Computed values

Calculations on intermetallic MnCoPtNi (Pmmm) (+3% biaxial strain parallel to (001)) with SevenNet-0 (machine-learned potential) yield a volume of 13 Å³/atom.
With MACE-MPA-0 (machine-learned potential), we obtain for SiCO₄ (P4/nbm) a volume of 7 Å³/atom.
As measured, K2SiF6 (Fm-3m) has a volume of 14.47 Å³/atom (diffraction). Calculations on cubic potassium hexafluorosilicate (Fm3̄m) with DFT (LDA) yield a volume of 12 Å³/atom.
With PET-OMAD-S (machine-learned potential), we obtain for the tantalum nickel silicide Ta₃NiSi₄ (Pm) a volume of 14 Å³/atom.
When unstrained InN (P63mc) is measured, the volume is 15.39 Å³/atom (diffraction). Calculations on B1 indium nitride (-0.75% biaxial strain parallel to (001)) with MACE-MPA-0 (machine-learned potential) yield a volume of 13 Å³/atom.
Calculations on TaNb5P6 (Pmm2) with DFT (PBEsol) yield a volume of 16 Å³/atom.
With DFT (PBEsol), we obtain for the chromium nickel antimonide CrNiSb (P6̄2m) (+0.5% biaxial strain parallel to (0001)) a volume of 16 Å³/atom.
With PET-MAD-S 1.6 (machine-learned potential), we obtain for NbP (niobium phosphide) (I4₁md) ([001] axis strained uniaxially by +1.5%) a volume of 16 Å³/atom.
With PET-OMat-S (machine-learned potential), we obtain for Zn₃Si₂GeN₆ (P31m) a volume of 11 Å³/atom.
Calculations on the manganese sulfide Mn₃S₄ (Fd3̄m) with DFT (LDA) (remark: not the ground state; doubtful) yield a volume of 16 Å³/atom.
With DFT (LDA), we obtain for the yttrium niobium carbide YNbC₂ (R3̄m) a volume of 13 Å³/atom.
With GFN1-xTB (tight binding), we obtain for SiSn (Fm3̄m) a volume of 20 Å³/atom.
Calculations on NbOSe (Cmmm) with MACE-MPA-0 (machine-learned potential) yield a volume of 17 Å³/atom.
With DFT (LDA), we obtain for the gallium aluminum phosphide GaAlP₂ (P3m1) ([0001] axis strained uniaxially by -1.5%) a volume of 20 Å³/atom.
With MACE-MPA-0 (machine-learned potential), we obtain for Li4Mg2SiSn (Cmm2) (-1% uniaxial strain along [001]) a volume of 18 Å³/atom.
Experiment gives CdS (F-43m) a volume of 24.81 Å³/atom (diffraction). Calculations on zinc-blende cadmium sulfide with DFT (LDA) yield a volume of 24 Å³/atom.
Calculations on ZrHfO4 (P-4m2) with DFT (PBEsol) yield a volume of 11 Å³/atom.
As measured, NaBr (Fm-3m) has a volume of 26.64 Å³/atom (diffraction). With DFT (r2SCAN), we obtain for rock-salt sodium bromide (Fm3̄m) a volume of 26 Å³/atom.
In the lab, SrZrO3 (Pnma) shows a volume of 13.79 Å³/atom (diffraction). With SevenNet-l3i5+D3(BJ) (machine-learned potential), we obtain for SrZrO₃ (strontium zirconate) (Amm2) a volume of 15 Å³/atom.
Calculations on Si₄CSn₃ (Pm) ([010] axis strained uniaxially by +2%) with DFT (r2SCAN) yield a volume of 22 Å³/atom.
With GFN1-xTB (tight binding), we obtain for the indium aluminum gallium nitride In₂AlGaN₄ (Cm) (-0.5% biaxial strain parallel to (100)) a volume of 15 Å³/atom.
With MACE-MPA-0+D3(BJ) (machine-learned potential), we obtain for the tin hafnium oxide SnHf₃O₈ (P3m1) (-2% biaxial strain parallel to (101̄0)) a volume of 29 Å³/atom.
With DFT (PBEsol), we obtain for Ti5NiBSi2 (Amm2) a volume of 13 Å³/atom.
Calculations on the gallium indium nitride Ga₃InN₄ (I4/mmm) with MACE-MPA-0 (machine-learned potential) yield a volume of 11 Å³/atom.
Calculations on the iron nickel oxide FeNiO₂ (P2/m) with PET-OMat-S (machine-learned potential) (remark: doubtful) yield a volume of 10 Å³/atom.
With rev-vdW-DF2, we obtain for GeBiGaTe₄ (R3m) (+1% biaxial strain parallel to (0001)) a volume of 30 Å³/atom.
Calculations on the yttrium aluminum nitride YAl₃N₄ (Pm3̄m) with SevenNet-0 (machine-learned potential) yield a volume of 11 Å³/atom.
Calculations on Cd₄SnSiO₈ (I4̄) ([001] axis strained uniaxially by +1.5%) with DFT (PBE) yield a volume of 15 Å³/atom.
With DFT (PBE), we obtain for the potassium rubidium iron arsenide KRbFe₄As₄ (Cmmm) a volume of 20 Å³/atom.
Calculations on intermetallic MnFe₂Ni (P4/mmm) ([001] axis strained uniaxially by +2%) with MEAM (force field) yield a volume of 12 Å³/atom.
Calculations on intermetallic HfRuBi (P6̄2m) (at a pressure of 2 GPa) with DFT (PBEsol) yield a volume of 19 Å³/atom.
Calculations on Pd₂SiGe (P2₁) with DFT (r2SCAN) (remark: doubtful: it relaxed to a cell whose proportions differ from the given one's by over 8%) yield a volume of 16 Å³/atom.